Calculated properties

We ran r2SCAN+rVV10 on C15H12BrN3O (P-1) and found that its nearest neighbours (C–H) is 1.08 Å, its nearest neighbours (C–O) is 1.22 Å, its nearest neighbours (N–N) is 1.30 Å, its nearest neighbours (C–N) is 1.36 Å, its nearest neighbours (C–C) is 1.38 Å and its nearest neighbours (C–Br) is 1.90 Å.
We ran DFT (r2SCAN) on Nb2RhPd (P4/mmm) and found that its unscreened plasma energy of free electrons is 6.79 eV, its least unscreened plasma energy over polarisations is 6.68 eV, its lowest plasmon is 9.52 eV, its plasmonic quality −ε1/ε2 at 633 nm is 0.45, its sunlight absorbed by an opaque piece is 32 % and its daylight through a 10 nm film is 17 %.
We ran DFT (r2SCAN) on TaCoB2 (Pnma) and found that its field gradient Vzz (Ta) is 7.09 ×10²¹ V/m², its field gradient's asymmetry (Ta) is 0.43, its quadrupole coupling size (Ta) is 544 MHz, its highest NQR line (Ta) is 114 MHz, its field gradient Vzz (Co) is -2.28 ×10²¹ V/m² and its field gradient's asymmetry (Co) is 0.46.
When CaTi2Ir2 (I4/mmm) is calculated with DFT (r2SCAN), the mean Bader basin volume (Ca) is 13.6 Å³, the mean Bader basin volume (Ti) is 11.0 Å³ and the mean Bader basin volume (Ir) is 30.7 Å³.
When Ca2MnPt4Si3 (P-4m2) is calculated with DFT (r2SCAN), the plasma frequency is 3.32 eV, the rms Fermi velocity is 4.33 ×10⁵ m/s, the resistivity times mean free path is 20.0 ×10⁻¹⁶ Ω m², the lowest plasma frequency is 1.44 eV, the highest plasma frequency is 3.94 eV and the resistivity times mean free path along best axis is 14.4 ×10⁻¹⁶ Ω m².
We ran DFT (r2SCAN) on Ti4GeSi3 (P2_1/m) and found that its elastic constant (C46) is 2.9 GPa.
When Ba2PdPt4In3 (P-4m2) is calculated with DFT (r2SCAN), the mean Bader basin volume (Ba) is 25.4 Å³, the mean Bader basin volume (Pd) is 21.0 Å³, the mean Bader basin volume (Pt) is 26.5 Å³ and the mean Bader basin volume (In) is 19.3 Å³.
When Sc8Ru2In (Imm2) is calculated with DFT (r2SCAN) (remark: metallic, and in good metals electrons carry most of the heat), the bulk over shear modulus is 2.83, the longitudinal sound speed is 5.00 km/s, the transverse sound speed is 2.45 km/s, the mean sound speed is 2.75 km/s, the Debye temperature is 295 K and the minimum lattice thermal conductivity is 0.72 W/(m K).
We ran DFT (r2SCAN) on Hf2SiAs3 (P-4m2) and found that its states at the Fermi level per eV per atom of its element (Hf 5d) is 0.29, its states at the Fermi level per eV per atom of its element (Si 3p) is 0.17, its states at the Fermi level per eV per atom of its element (As 4s) is 0.020 and its states at the Fermi level per eV per atom of its element (As 4p) is 0.23.
When paramelaconite (Cu4O3) is calculated with DFT (r2SCAN), the electron effective mass is 3.20 m_e.
Experimentally, MnSb2O6 (P321) has a saturation moment per atom of 0.5444 μB (trigonal chiral layered, powder, in a saturating field, 2.4 K, pulsed-field magnetisation). When manganese antimonate (MnSb2O6) (P321) is calculated with r2SCAN+U, the magnetic moment is 0.19 μB/atom.
When Ag3GeSe2S2 (C2) is calculated with DFT (r2SCAN), the plasma frequency is 2.19 eV, the rms Fermi velocity is 2.13 ×10⁵ m/s, the resistivity times mean free path is 23.6 ×10⁻¹⁶ Ω m², the lowest plasma frequency is 2.09 eV, the highest plasma frequency is 2.27 eV and the resistivity times mean free path along best axis is 20.9 ×10⁻¹⁶ Ω m².
When Sr2CaAg3Sn4 (P-4m2) is calculated with DFT (r2SCAN), the states at the Fermi level is 0.49 per eV per atom.
We ran DFT (r2SCAN) on BiSc4TeSe2 (P2/m) and found that its interband ε2 (3 eV) is 9.2 and its interband ε2 (5 eV) is 8.1.
When Mn2RhCu (Pmm2) is calculated with DFT (r2SCAN), the shear modulus is 59.4 GPa, the Young's modulus is 156 GPa, the Poisson ratio is 0.31, the density is 8.51 g/cm³, the hydrostatic bulk modulus is 135 GPa and the universal anisotropy index is 4.0.
We ran r2SCAN+rVV10 on CoPtS4 (P2/m) and found that its volume is 16.3 Å³/atom.
When thallium hexachloroplatinate (Tl2PtCl6) (Fm-3m) is calculated with DFT (r2SCAN), the r2SCAN gap without the coupling is 1.70 eV.
When chalcopyrite zinc germanium arsenide (I-42d) is calculated with DFT (r2SCAN), the mean Bader basin volume (Zn) is 15.9 Å³, the mean Bader basin volume (Ge) is 19.3 Å³ and the mean Bader basin volume (As) is 27.4 Å³.
When Ba6Ni25S27 (Pm-3m) is calculated with DFT (r2SCAN), the density is 5.21 g/cm³ and the hydrostatic bulk modulus is 66.9 GPa.
When CsLiTlBr3 (P21/m) is calculated with r2SCAN+rVV10, the distance to the next valence band is 0.08 eV.
We ran r2SCAN+rVV10 on TlPb2InBr6 (R3) and found that its formation energy is -0.92 eV/atom.
When Sc3RhAl3Sn2 (P-62m) is calculated with DFT (r2SCAN), the formation energy is -0.76 eV/atom.
We ran DFT (r2SCAN) on CaLa2Cu9 (R-3m) and found that its volume is 16.4 Å³/atom.
When Sc4TeSe2 (Cmcm) is calculated with DFT (r2SCAN), the nearest neighbours (Sc–Se) is 2.58 Å and the nearest neighbours (Sc–Te) is 2.92 Å.